Computed values

- Mg2Al2S2Se3 in P-3m1: HSE06+D3 lowest optical-branch frequency at the BZ center (negative for an imaginary mode) 37.25 1/cm
- TaMoCSe2 in P3m1: HSE06+D3(BJ) mean atomic volume 16 Å^3/atom
- Mg5S4Te in I-4m2, +0.75% biaxial strain in the (001) plane: SevenNet-0 (machine-learned potential) lowest optical-branch frequency at the BZ center (negative for an imaginary mode) 50.32 1/cm
- LaAuGa6 intermetallic in P4/mmm, +2% biaxial strain in the (100) plane, other dimensions held: PET-OMat-S (machine-learned potential) elastic strain energy 7.326 meV/atom, average in-plane stress (tensile positive) 2.726 GPa
- ordered In0.25Al0.75P0.5As0.5 in P-4m2, -1% uniaxial strain along [110]: GFN1-xTB (tight binding) elastic strain energy 0.313 meV/atom, stress along the uniaxial loading direction (positive for tension) -0.459 GPa
- Zr3S4Se2 in P31m: MACE-MPA-0+D3(BJ) (machine-learned potential) ΔHf -1.5 eV/atom
- monoclinic CaGe2O5, -2% biaxial strain in the (001) plane: r²SCAN (remark: without LO-TO splitting) ω_max(Γ) 894 1/cm
- Hf4IrAu intermetallic in P4/mmm, +3% uniaxial strain along [001]: r²SCAN-L mean atomic volume 20 Å^3/atom
- NiAs-type magnesium selenide in P63/mmc, +3% biaxial strain in the (0001) plane, other dimensions held: r²SCAN calculated lowest direct band-gap energy E_dir 2.739 eV; vs lab value: unstrained MgSe (zinc blende, F-43m): band gap = 4.05 eV (300 K)
- Y3PdIn2 intermetallic in P-3m1: r²SCAN+SOC average DOS within approximately ±0.2 eV of the Fermi level 0.633 states/eV per atom
- GaSiTe in C2/m: SCAN+rVV10 mean atomic volume 26 Å^3/atom
- titanium cobalt silicide (TiCoSi) in P4/nmm: HSE12s average DOS within approximately ±0.4 eV of the Fermi level 0.466 states/eV per atom, highest Gamma-point phonon wavenumber of the calculated cell 445.0 1/cm
- wurtzite HgS in P63mc: r²SCAN+D3(BJ) (remark: without LO-TO splitting) ω_max(Γ) 290 1/cm; vs lab value: HgS (P3121): highest zone-centre phonon = 342 cm⁻¹ (Raman and infrared spectroscopy)
- hexagonal boron nitride, +4.5% shear strain between [0001] and [1-100]: GFN1-xTB (tight binding) (remark: doubtful: the differences between the cells may be largely numerical noise or rounding; without LO-TO splitting) ω_max(Γ) 1254 1/cm; vs lab value: unstrained BN (hexagonal, AA' stacking, P63/mmc): highest zone-centre phonon = 1367 cm⁻¹ (infrared spectroscopy)
- Rh4NiAu intermetallic in P4/mmm: GGA-PBEsol (remark: without LO-TO splitting) ω_max(Γ) 246 1/cm
- thallium zinc indium chloride (TlZnInCl6) in P312: PET-MAD-S 1.6 (machine-learned potential) VRH shear modulus G 8.32 GPa, E_VRH 22.14 GPa, elastic tensor component C11 44.44 GPa, elastic tensor component C12 21.09 GPa, elastic tensor component C13 14.48 GPa, elastic tensor component C33 22.33 GPa
- indium zirconium fluoride (In2ZrF6) in P-3m1, -1.2% biaxial strain in the (0001) plane: rVV10 elastic strain energy 0.717 meV/atom, average in-plane stress (tensile positive) -0.549 GPa
- VIr intermetallic in C2/m: r²SCAN+rVV10 calculated VBM–CBM gap 0.0 eV
- MgPt2Al intermetallic in I4/mmm: SCAN+rVV10 average DOS within approximately ±0.2 eV of the Fermi level 0.187 states/eV per atom, average electron speed at the Fermi level 11.97 10⁵ m/s
- ordered Hf0.5Zr1.5TaN3 in C2: GGA-PBEsol average DOS within approximately ±0.4 eV of the Fermi level 0.354 states/eV per atom, highest Gamma-point phonon wavenumber of the calculated cell 578.0 1/cm
- cadmium hafnium nitride (CdHfN2) in R-3m, -0.8% biaxial strain in the (0001) plane: HSE06 mean atomic volume 12 Å^3/atom
- ordered Hf0.5Ti2.5Fe2Ni in I4/mmm: PET-OMat-S (machine-learned potential) shear sound speed (polycrystalline) 2.701 km/s, θD from the mean sound velocity 378.6 K
- BiCrO3 (bismuth chromite) in R-3c: PBEsol+DMFT (remark: not the ground state) largest persistent d-electron local moment in the paramagnet 2.876 Bohr magnetons, largest instantaneous d-electron local moment 3.024 Bohr magnetons
- KNaF2 in R-3m: LDA ΔHf -2.8 eV/atom
- potassium zinc bismuth antimonide (K4ZnBiSb) in R3m: PET-OMAD-S (machine-learned potential) mean atomic volume 42 Å^3/atom
- CsAuCdSe2 in Cmme, -0.75% biaxial strain in the (001) plane: GGA-PBEsol (remark: without LO-TO splitting) ω_max(Γ) 232 1/cm
- lithium iron fluoride (LiFeF6) in P312: MACE-MPA-0 (machine-learned potential) elastic tensor component C44 7.90 GPa, VRH Poisson's ratio 0.366, isotropic aggregate VP 3.983 km/s, shear sound speed (polycrystalline) 1.832 km/s, θD from the mean sound velocity 264.4 K
- vanadium indium oxide (V3InO6) in R3: GGA-PBEsol ΔHf -2.1 eV/atom
- ordered AlAs0.25Sb0.75 in R3m: HSE06 (remark: without LO-TO splitting) ω_max(Γ) 363 1/cm
- WNi4 in I4/m, +2% uniaxial strain along [100]: HSE06 (remark: without LO-TO splitting) ω_max(Γ) 270 1/cm
- L12 TaIr3 in Pm-3m: BLYP mean atomic volume 16 Å^3/atom; vs lab value: volume = 14.67 Å³/atom (diffraction)
- rubidium silver rhodium hydride (Rb2AgRhH6) in P-3m1: r²SCAN average electronic part of the relative permittivity 3.411, polarization-averaged long-wavelength refractive index 1.847, linear birefringence (e-ray index minus o-ray index) 0.386